Computed values

crystal  symmetry  case  observed  theory  remark  result
Ge2NbSb2Zr  P4mm  -  -  DFT (r2SCAN)  -  lowest optical phonon at the zone centre (negative if imaginary) 98.56 cm⁻¹
C4GePb4Sn  I-4  -  -  mBEEF  -  volume 20.2 Å³ per atom
barium nickel trioxide  P63mc  +2.4% [1-100] uniaxial strain  -  DFT (r2SCAN)  doubtful  calculated smallest direct gap 1.710 eV
AgC2K  P4/mmm  -  highest zone-centre phonon = 1963 cm⁻¹ (Raman)  DFT (r2SCAN)  without LO-TO splitting  highest zone-center phonon 2015 cm⁻¹